[hybrid DFT (HSE06)] Pb4SnS5 [C2/m], (110) surface, 7.8 Å film: calculated band gap = 1.79 eV; vs lab value: bulk Pb0.8Sn0.2S (alloy, Pnma): band gap = 1.22 eV (295 K, diffuse reflectance)
[r2SCAN+SOC] Sc4BBrCl4 [C2/m, monoclinic], (010) surface plane, slab thickness = 5.3 Å: work function = 2.61 eV